Calculated properties

At the RPA@r2SCAN level, CsCl-type LaSb shows a ΔEf of -1.04 eV/atom. Experimentally, LaSb (Fm-3m) has a formation enthalpy of -261.1 kJ/mol, or -1.353 eV/atom (300 K, direct-reaction isoperibol calorimetry). At the DFT-LDA level, Ge4Sb2Te7 in R-3m, #166 (remark: doubtful: it includes the strain energy of another functional's geometry) shows a ΔEf of -0.11 eV/atom. Experimentally, it has a formation enthalpy of -134.9 kJ/mol (layered tetradymite-like, 298 K, silver-saturated, extrapolated from 455-505 K, EMF of galvanic cells). According to DFT-LDA, Hf2Ti2O7 in C2/m, #12 (remark: doubtful: it includes the strain energy of another functional's geometry) has a ΔEf of -3.24 eV/atom. At the GGA-PBEsol level, Hg3Cd3Se2Te4 in Cm, #8 shows a ΔEf of -0.31 eV/atom. At the BEEF-vdW level, InAg2Sc3 in P4/mmm, #123 shows a ΔEf of -0.29 eV/atom. At the HSE level, stannite SnCdCu2S4 in I-42m, #121 shows a ΔEf of -0.52 eV/atom. At the GGA-PBEsol level, Al6CoWTa in P2, #3 shows a ΔEf of -0.13 eV/atom. At the GGA-PBEsol level, ZnCu2Hf in P4/mmm, #123 shows a ΔEf of -0.10 eV/atom. According to r²SCAN, GaCu3CdMg in P63mc, #186 has a ΔEf of -0.17 eV/atom. According to MACE-MPA-0 (machine-learned potential), Ti2Cu7 in C2/m has a ΔEf of -0.05 eV/atom. According to r²SCAN, Hg2CaGe in Fm-3m has a ΔEf of -0.25 eV/atom. At the DFT-LDA level, Li3AsSe4 in P-43m, #215 shows a ΔEf of -0.63 eV/atom. According to r2SCAN-L, Ta2MoWS8 in Pmm2 (remark: doubtful: it includes the strain energy of another functional's geometry) has a ΔEf of -1.05 eV/atom. At the r²SCAN level, Ni2AgIO6 in R3, #146 (remark: not the ground state) shows a ΔEf of -0.63 eV/atom. At the r²SCAN level, Au2NaRb3Sb2 in Pm, #6 shows a ΔEf of -0.57 eV/atom. At the RPA@r2SCAN level, VZr2Sb in P4/mmm, #123 shows a ΔEf of -0.37 eV/atom.